Calculated properties

| Formula | Symmetry | Method | Remark | Result | experiment |
|---|---|---|---|---|---|
| MnSrAsF | P4/nmm | DFT-r2SCAN | - | largest local moment 3.93 μ_B; net magnetization 0.00 T; energy by which FM order is favored over the best competing order -479 meV per magnetic atom | - |
| EuSiF6 | R-3m | r2SCAN+rVV10 | the magnetic order is undecided | largest local moment 6.86 μ_B; net magnetization 0.89 T; energy by which FM order is favored over the best competing order 0.0 meV per magnetic atom | - |
| TiMn3O6 | R3 | r2SCAN+rVV10 | - | largest local moment 4.00 μ_B; net magnetization 0.00 T; energy by which FM order is favored over the best competing order -69 meV per magnetic atom | - |
| copper(II) chloride | P2_1/c | r2SCAN+D4 | - | largest local moment 0.48 μ_B; net magnetization 0.00 T; energy by which FM order is favored over the best competing order -57.1 meV per magnetic atom | CuCl2 (C2/m): ordered moment 0.5 μB (for Cu, at 2 K, by neutron diffraction, on a powder) |
| vanadium monoxide | P6_3/mmc | r2SCAN+U+rVV10 | - | largest local moment 2.10 μ_B; net magnetization 0.00 T; energy by which FM order is favored over the best competing order -528.4 meV per magnetic atom | - |
| InCoMn2 | Imm2 | DFT-r2SCAN | - | largest local moment 3.81 μ_B; net magnetization 0.00 T; magnitude of the spin polarization at the Fermi level 0.0 %; energy by which FM order is favored over the best competing order -73 meV per magnetic atom | InCoMn2 (F-43m): saturation moment per atom 0.475 μB (polycrystal, 5 K, SQUID) |
| Fe4Li2S7 | P1 | DFT-PBEsol | - | largest local moment 2.67 μ_B; net magnetization 0.00 T | - |
| PbRh4Gd | F-43m | DFT-r2SCAN | - | largest local moment 7.06 μ_B; net magnetization 0.76 T; magnitude of the spin polarization at the Fermi level 13 %; energy by which FM order is favored over the best competing order 1 meV per magnetic atom | - |
| CuGdSi | P6_3/mmc | DFT-PBE | - | largest local moment 6.98 μ_B; net magnetization 1.43 T; magnitude of the spin polarization at the Fermi level 69 %; energy by which FM order is favored over the best competing order 5 meV per magnetic atom | CuGdSi (AlB2 type, P6/mmm): saturation moment per atom 2.3 μB |
| Fe3Co2Ga | P-3m1 | DFT-r2SCAN | - | largest local moment 2.90 μ_B; net magnetization 1.84 T; magnitude of the spin polarization at the Fermi level 38 %; energy by which FM order is favored over the best competing order 97 meV per magnetic atom | - |
| PtCoO4 | Fdd2 | DFT-r2SCAN | - | largest local moment 0.35 μ_B; net magnetization 0.20 T; magnitude of the spin polarization at the Fermi level 100 % | - |
| NiKAsO4 | R-3 | r2SCAN+U | - | largest local moment 1.71 μ_B; net magnetization 0.00 T; energy by which FM order is favored over the best competing order -5 meV per magnetic atom | ordered moment 1.8 μB (for Ni, neutron powder diffraction) |